Calculated properties

rev-vdW-DF2 run on TiB (Pnma) finished: volume per atom = 10.5 Å^3/atom [measured: volume 10.67 Å³/atom (diffraction)]
rev-vdW-DF2 run on Ta2B (I4/mcm) (remark: has imaginary modes) finished: volume per atom = 13.6 Å^3/atom [measured: volume 13.56 Å³/atom (diffraction)]
rev-vdW-DF2 run on AlB2-type NbB2 (P6/mmm) finished: volume per atom = 9.2 Å^3/atom
rev-vdW-DF2 run on AlN finished: volume per atom = 10.6 Å^3/atom [measured: volume 10.43 Å³/atom (diffraction)]
rev-vdW-DF2 run on PtF5 (P21/c) (remark: open d shells are described poorly without a U) finished: volume per atom = 13.5 Å^3/atom [measured: volume 14.00 Å³/atom (293 K, diffraction)]
rev-vdW-DF2 run on FeSi-type PtAl finished: volume per atom = 14.7 Å^3/atom
DFT (PBEsol) run on Mo (Im-3m) finished: volume per atom = 15.4 Å^3/atom [measured: volume 15.58 Å³/atom (diffraction)]
rev-vdW-DF2 run on HfP2 (Pnma) finished: volume per atom = 16.4 Å^3/atom
rev-vdW-DF2 run on Pt2Al3 (P-3m1) finished: volume per atom = 16.2 Å^3/atom
rev-vdW-DF2 run on Zr3Al (Pm-3m) finished: volume per atom = 20.7 Å^3/atom [measured: volume 21.18 Å³/atom (diffraction)]
rev-vdW-DF2 run on WCl4 (C2/m) (remark: has imaginary modes) finished: volume per atom = 23.4 Å^3/atom
rev-vdW-DF2 run on WI2 (Cmce) finished: volume per atom = 35.8 Å^3/atom